Computed values

crystal & space group & case & theory & remark & result & expt. \\
\hline
Pb2SSe & - & sheet, +2% biaxial strain in its plane & r2SCAN & - & computed E_g^dir 1.787 eV & - \\
chromium silicon tritelluride & - & sheet, ε_biax = +2% in plane & PBE & - & net spin moment 0.60 μB/atom & - \\
Ca₂SO & P4/mmm, no. 123 & - & vdW-DF-C09 & - & computed band gap 2.18 eV & - \\
Co₂PBr & P6̄m2, no. 187 & -1.5% equibiaxial strain in (0001) & PBE & - & lattice strain Δd/d_0 of the (0001) planes 1.090 % & - \\
ordered W₀.₅Mo₀.₅S₀.₇₅Te₁.₂₅ & Pm, no. 6 & uniaxial strain ε = -0.75% along [100] & HSE06@PBE & - & computed E_g^dir 1.373 eV & - \\
Bi₄PO₄I & C2/m, no. 12 & -1% equibiaxial strain in (010) & PBEsol & - & strain-induced change in total energy 1.412 meV atom⁻¹; average in-plane stress (σ_xx + σ_yy)/2 (tensile > 0) -1.098 GPa & - \\
ordered LiFeP₀.₅As₀.₅ & P4mm, no. 99 & uniaxial strain ε = -1.5% along [001] & PBE & - & DOS within ~0.2 eV of E_F 0.561 states/eV per atom & - \\
ordered NaTa₀.₅Nb₀.₅O₃ & R3, no. 146 & - & PBE & doubtful & conduction-band effective mass 2.95 m0 & - \\
MoPt & P3̄m1, no. 164 & keeping the MoRu lattice & optB88-vdW & - & DOS within ~0.2 eV of E_F 1.100 states/eV per atom & - \\
FeB-type hafnium monosilicide & - & +2.4% equibiaxial strain in (100) & PBEsol & - & DOS within ~0.2 eV of E_F 0.229 states/eV per atom; average in-plane stress (σ_xx + σ_yy)/2 (tensile > 0) 6.469 GPa & - \\
BaInAs & P3m1 & - & SevenNet-0+D3(BJ) (machine-learned potential) & - & elastic constant C44 16.10 GPa & - \\
CaIrSi₃ & I4mm, no. 107 & - & PBE & - & V/N 17.6 A^3/atom & - \\
Ag₂Cu₃NiSn₂ & Pm, no. 6 & +1.5% equibiaxial strain in (100) & PBE & - & DOS within ~0.2 eV of E_F 0.383 states/eV per atom; average in-plane stress (σ_xx + σ_yy)/2 (tensile > 0) 1.561 GPa & - \\
HfGeN₂ & P4/mmm, no. 123 & - & MS2 & doubtful: it includes the strain energy of another functional's geometry & ΔH_f -0.54 eV per atom & - \\
boron monophosphide & P6̄m2, no. 187 & - & HSE06 & - & computed E_g^dir 1.245 eV & BP (F-43m): smallest direct gap = 4.25 eV (film, photo- and electroreflectance) \\
lithium bismuthate & R3̄c, no. 167 & keeping the LiNbO₃ lattice & PBE & - & conduction-band effective mass 0.51 m0 & - \\